MnZn (I4₁22) was studied in DFT (r2SCAN), where its volume equals 14 Å³ per atom. When MnZn (Pm-3m) is measured, the volume is 14.47 Å³/atom (diffraction).
Y₃In (Pm-3m) (without spin polarization) was studied in DFT-PBE, where its volume equals 29 Å³ per atom.
La₂Hf₂N₇ (C2/m) was studied in DFT (r2SCAN), where its volume equals 15 Å³ per atom.
Within HSE06+D3, osmium diselenide (OsSe₂) (Pnnm) is found to have a volume of 18 Å³ per atom. When OsSe2 (Pa-3) is measured, the volume is 17.52 Å³/atom (diffraction).
Within DFT (r2SCAN), Ca₂O₃(BrO₃)₃ (P1) is found to have a volume of 15 Å³ per atom.
RbTlBi₂O₄ (C2) was studied in DFT (r2SCAN), where its volume equals 22 Å³ per atom.
Within r2SCAN+rVV10, Na2LiBi (P63/mmc) is found to have a volume of 27 Å³ per atom.
Within DFT (r2SCAN), Cs₄Rb₃Ni₂F₁₁ (I4/mmm) is found to have a volume of 20 Å³ per atom.
UO2 (Cmce) was studied in DFT (r2SCAN), where its volume equals 14 Å³ per atom. In the lab, UO2 (Fm-3m) shows a volume of 13.63 Å³/atom (diffraction).
KCrS2 (R-3m) was studied in DFT (r2SCAN), where its volume equals 20 Å³ per atom. In experiments on KCrS2 (R-3m), the volume is 19.99 Å³/atom (diffraction).
Within r2SCAN+U, Co(ClO2)(ClO4)Cl (P21/m) is found to have a volume of 17 Å³ per atom.
Sr2YTaO6 (I4/m) was studied in DFT-PBE, where its volume equals 14 Å³ per atom. In the lab, Sr2YTaO6 (P21/c) shows a volume of 14.04 Å³/atom (293 K, diffraction).